First-principles data

[r²SCAN] CuMoO4-III (P-1) (remark: not the ground state): unit cell dimension a = 4.746 angstrom, unit-cell parameter b = 4.858 angstrom, c lattice constant = 5.874 angstrom [measured: a = 4.737, b = 4.872, c = 5.864 Å (crystal structure determination, on the paper's own axes)]